Simulation summary

LDA predicts that Al5P2As2Sb (Imm2) has a formation energy per atom of -0.46 eV atom⁻¹.

HSE06+D3(BJ) predicts that AlSiGeNbO8 (I-4m2) has a theoretical min. direct gap of 5.525 eV.

PBEsol gives defect chalcopyrite HgGa2Se4 (I-4) (-2% biaxial strain in the (001) plane) an average volume per atom of 25.0 A^3/atom.

PBE gives Y2C2N4O (C2/c) (biaxially strained by +0.5% in the (001) plane) a length of lattice vector a of 12.93 Å, a length of lattice vector b of 5.945 Å, a c-axis length of 5.857 Å, a density of 4.169 g/cm^3, a mean nearest-neighbour (NN) spacing of 1.588 Å and a d_min(C–first shell) of 1.232 Å.

GFN1-xTB (tight binding) predicts that In4PAs3 (Amm2) has an average volume per atom of 27.7 A^3/atom.

PET-MAD-S 1.6 (machine-learned potential) predicts that AuGaSeTe (P3m1) has a min. optical phonon freq. at Γ (imag. as negative) of 29.46 cm^-1.

r2SCAN gives Rb2AuInI6 (P4/mmm) a density of states N(E) averaged over approximately EF ± 0.2 eV of 0.104 states/eV per atom.

PBE+D4 predicts that Cd2Zn2S3Se (P3m1) has an average volume per atom of 23.1 A^3/atom.

revTPSS gives 2H-carborundum (P63mc) (initially wurtzite) a theoretical Eg of 2.13 eV. In the lab, it shows a band gap of 3.3 eV (2H, 298 K, indirect, approximate).

r2SCAN predicts that rhombohedral bismuth iron oxide (under 2 GPa) has an average volume per atom of 12.2 A^3/atom. In the lab, BiFeO3 (R3c) at ambient pressure shows a volume of 12.40 Å³/atom (10 K, diffraction).

PET-MAD-S 1.6 (machine-learned potential) predicts that GaAlBN3 (P3m1) (under 3 GPa) has an average volume per atom of 9.1 A^3/atom.

MACE-MPA-0 (machine-learned potential) predicts that YScAlN3 (P3m1) (remark: without LO-TO splitting) has a highest optical phonon frequency at Γ of 649 cm^-1.

r2SCAN gives InNbCS (R3m) a me* of 0.91 m_0.

PBE gives WMoAl10 (P312) (+1% uniaxial strain along [1-100], other dimensions held) a mean nearest-neighbour (NN) spacing of 2.758 Å, a d_min(Mo–first shell) of 2.753 Å and a longest Mo bond length in the first coordination shell of 2.867 Å.

r2SCAN predicts that Zr3NbN4 (I4/mmm) has an average volume per atom of 11.7 A^3/atom.

r2SCAN predicts that Ca2TiZrO6 (P4/mmm) (remark: doubtful) has a hole effective mass (harmonic mean over directions) of 1.318 m_0.

PBEsol gives ZrTa3C4 (C2/m) (+0.5% biaxial strain in the (001) plane) a density of states N(E) averaged over approximately EF ± 0.4 eV of 0.292 states/eV per atom, an E_strained − E_unstrained of 1.201 meV/atom and a direction-averaged in-plane stress σip (positive for tension) of 3.478 GPa.

LDA gives ordered Mg0.5Hg0.5Se (R3m) (with the lattice vectors of MgHgS2) a theoretical Eg of 0.49 eV.

PW91 predicts that rutile chromium(IV) oxide (P42/mnm) (Pnnm before geometry optimization) has a theoretical Eg of 0.00 eV.

PBE gives Cr2Ru2Al3B2 (P4/mmm) a formation energy per atom of -0.39 eV atom⁻¹.

WC gives copper thiogallate (CuGaS2) (Ama2) an average volume per atom of 18.7 A^3/atom. Experiment gives CuGaS2 (I-42d) a volume of 18.72 Å³/atom (diffraction).

LDA gives Pb2TiSnO6 (P4mm) a me* of 0.49 m_0.

r2SCAN gives B2 PdCu a Poisson's ratio (Voigt–Reuss–Hill average) of 0.365.

PBEsol gives a nanosheet of dibismuth tritelluride (Bi2Te3) (under an in-plane biaxial strain of +1%) a min. optical phonon freq. at Γ (imag. as negative) of 36.34 cm^-1.

CHGNet 0.3.0 (machine-learned potential) gives PtNiSi2 (Pmc21) (+3.6% strain along [010], no Poisson relaxation) an E_strained − E_unstrained of 4.861 meV/atom and a longitudinal stress in uniaxial tension (+) or compression (−) of 3.046 GPa.

PET-OMat-S (machine-learned potential) predicts that Cs2NaCoF6 (Fm-3m) has a min. optical phonon freq. at Γ (imag. as negative) of 74.36 cm^-1.

PBEsol gives copper(I) chromite (CuCrO2) (C2/m) a max. atomic spin moment ms of 2.551 Bohr magnetons. Measurements on CuCrO2 (R-3m) find an ordered moment of 2.8 μB (for Cr, give or take 0.2, the largest moment of an elliptical helix, at 5 K, by neutron diffraction, on a single crystal).

MACE-MPA-0 (machine-learned potential) predicts that Ga2AlN3 (Cm) (biaxially strained by +3% in the (100) plane) has an E_strained − E_unstrained of 19.92 meV/atom and a direction-averaged in-plane stress σip (positive for tension) of 9.254 GPa.

PET-MAD-S 1.6 (machine-learned potential) gives NbMoN2 (P-3m1) an average volume per atom of 10.4 A^3/atom.

MACE-MPA-0 (machine-learned potential) gives ordered Sn0.5Si0.5O2 (F-43m) an arithmetic mean of the Voigt and Reuss shear moduli of 25.42 GPa, an E_VRH of 70.34 GPa, an elastic stiffness c11 of 117.0 GPa, an elastic stiffness c12 of 92.67 GPa, an elastic stiffness c44 of 41.38 GPa and a Poisson's ratio (Voigt–Reuss–Hill average) of 0.384.

PBE predicts that ordered Hf0.5Zr0.5Ni3 (P-6m2) (+1% uniaxial strain parallel to [11-20]) has a density of states N(E) averaged over approximately EF ± 0.2 eV of 0.267 states/eV per atom and an E_strained − E_unstrained of 0.781 meV/atom.

PBEsol predicts that LaRhSi3 (I4mm) has a ρ0λ along c of 19.81 10⁻¹⁶ Ω m².